Calculated properties

[DFT-LDA] full-Heusler MnCo2Ge: computed band gap = 0.00 eV [lab value: band gap = 0 eV (L21 Heusler, metallic, no gap)]